Calculated properties

| formula | space group | case | measured | method | remark | result |
|---|---|---|---|---|---|---|
| tetragonal InSb2AlAs4 | I-4 | - | - | DFT (PBEsol) | - | near-Fermi-level density of states (DOS, window half-width ≈ 0.4 eV) 0.478 states/eV per atom |
| tetragonal In3GaP4 | P-4m2 | - | In0.75Ga0.25P (P63mc): band gap 1.6 eV (nanostructure, 10 K, photoluminescence assigned to band-to-band emission) | TASK | - | calculated largest gap near EF 1.839 eV; calculated electronic gap between occupied and empty levels 1.839 eV |
| okayamalite (Ca2B2SiO7) | - | (100) face, 7.1 Å film | - | hybrid DFT (HSE06) | - | calculated minimum direct band gap 5.953 eV |
| Pd7Cu3 | C2/m | neutral H interstitial, 30-atom cell | - | hybrid DFT (HSE06) | - | near-Fermi-level density of states (DOS, window half-width ≈ 0.4 eV) 0.585 states/eV per atom |
| TaW5Mo2 | Pbam | neutral W-on-Mo antisite, 32-atom cell, from the pure elements | - | DFT (PBEsol) | - | E_f 0.06 eV |
| triclinic Zr3Nb5C4N4 | P1 | v(Zr) (q = 0) (next to 4 C and 2 N), 32-atom cell, from the pure elements | - | DFT (PBEsol) | - | E_f 5.51 eV |
| La2RhSn4 | Amm2 | (010) surface, 4.6 Å film | - | hybrid DFT (HSE06) | - | work function φ 3.23 eV |
| tetragonal CuHg2BS4(100) surface | I-4 | 10.9 Å film | - | HSE12+SOC | - | E_vac − E_CBM 4.84 eV |
| Ta2InSe2S2 | Imm2 | - | - | PET-OMAD-S (machine-learned potential) | - | incompressibility 46 GPa |
| rhombohedral InGa5BAs7 | R3m | Cd(In), 1 in 4 | - | hybrid DFT (HSE06) | doubtful | total magnetization of the cell 0.000 Bohr magnetons; highest spin moment of any atom 0.000 Bohr magnetons |
| trigonal Sr2Ni4GeSi(10-10) surface | P-3m1 | 3.5 Å film | - | HISS | - | work function φ 3.78 eV |
| tetragonal MgZn2Al2(100) surface | I4/mmm | 5.8 Å film | - | hybrid DFT (HSE06) | doubtful: it includes the strain energy of another functional's geometry | γ_surf 1.06 J m-2 |
| monoclinic MgCdS2 | Cm | - | - | MACE-MPA-0+D3(BJ) (machine-learned potential) | - | incompressibility 59 GPa |
| CaY3Zr2N6 | C2/m | - | - | hybrid DFT (HSE06) | doubtful: it includes the strain energy of another functional's geometry | ΔEf -1.74 eV atom⁻¹ |
| monoclinic V5S8 | C2/m | Nb(V) (site 3 of 3), 1 in 10 | - | DFT (r2SCAN) | - | near-Fermi-level density of states (DOS, window half-width ≈ 0.4 eV) 0.418 states/eV per atom; spin polarization near the Fermi level 32.26 %; total magnetization of the cell 14.76 Bohr magnetons; highest spin moment of any atom 1.636 Bohr magnetons |
| orthorhombic InGaAl6P4As4 | Imm2 | - | - | hybrid DFT (HSE06) | - | volume 22.2 Å3/atom |